Formula  Symmetry  Case  Theory  Remark  Result  measured
Pd3Ni2  C2/c  spins alternating (001) planes  HSE06  -  electronic DOS in a window of about ±0.2 eV centered on the Fermi energy 0.306 states/eV per atom; largest atomic spin magnetic moment 1.578 μB  -
Ti2S  P63/mmc  -  r2SCAN  -  electronic DOS in a window of about ±0.2 eV centered on the Fermi energy 0.691 states/eV per atom; G_VRH 72.11 GPa; VRH Young's modulus 183.3 GPa; elastic stiffness coefficient c11 192.4 GPa; elastic stiffness coefficient c12 95.93 GPa; elastic stiffness coefficient c13 86.28 GPa  -
V2SiGe  Pmmm  -  revTPSS  -  electronic DOS in a window of about ±0.2 eV centered on the Fermi energy 0.709 states/eV per atom; average band velocity magnitude at EF 4.227 10⁵ m/s  -
VSe  P63/mmc  uniaxial strain ε = +2.4% along [1-100]  TM  not the ground state  electronic DOS in a window of about ±0.2 eV centered on the Fermi energy 0.446 states/eV per atom; average band velocity magnitude at EF 3.004 10⁵ m/s; spin polarization P close to the Fermi level 15.20 %; largest atomic spin magnetic moment 2.432 μB  -
TaCoNiAl5  Pmm2  lattice fixed to that of TaNbNiAl5  SCAN  -  electronic DOS in a window of about ±0.2 eV centered on the Fermi energy 0.472 states/eV per atom  -
LaIrPtSi2  P4/nmm  -  r²SCAN+rVV10  -  electronic DOS in a window of about ±0.2 eV centered on the Fermi energy 0.307 states/eV per atom  -
Nb3W2Mo3  Immm  -  PBEsol  -  electronic DOS in a window of about ±0.2 eV centered on the Fermi energy 0.461 states/eV per atom  -
Sc3FeGa3Ge2  P-62m  (10-10) plane strained biaxially by +2%  PBEsol  -  electronic DOS in a window of about ±0.2 eV centered on the Fermi energy 0.360 states/eV per atom; E_strain 8.140 meV/atom; average of the two in-plane principal stresses (tension taken as positive) 3.875 GPa  -
GaB4NP4  R3m  -  PBEsol  -  electronic DOS in a window of about ±0.2 eV centered on the Fermi energy 0.167 states/eV per atom  -
Mn2AlB2 MAB phase  -  uniaxial strain ε = -2% along [001]  PBEsol  -  electronic DOS in a window of about ±0.2 eV centered on the Fermi energy 0.562 states/eV per atom; spin polarization P close to the Fermi level 4.14 %; largest atomic spin magnetic moment 0.265 μB; E_strain 5.350 meV/atom; σ_uniaxial (tensile > 0) -9.472 GPa  unstrained Mn2AlB2 (Cmmm): ordered moment 0.71 μB (for Mn, 1.6 K, neutron powder diffraction)
Pb2CoVO6  Fm-3m  on the lattice of Pb2CoNbO6  mBEEF  -  electronic DOS in a window of about ±0.2 eV centered on the Fermi energy 0.380 states/eV per atom; spin polarization P close to the Fermi level -97.28 %; largest atomic spin magnetic moment 2.939 μB  -
MnAg3Zn4  P4/mmm  -  PBEsol  -  electronic DOS in a window of about ±0.2 eV centered on the Fermi energy 0.335 states/eV per atom; spin polarization P close to the Fermi level -21.58 %; largest atomic spin magnetic moment 2.714 μB; MCA energy (positive for easy-axis anisotropy) 0.060 meV/atom; magneto-crystalline anisotropy energy (MAE) per volume (positive values favour an easy axis) 0.659 MJ/m³; orbital magnetic moment of the most magnetic element 0.014 μB  -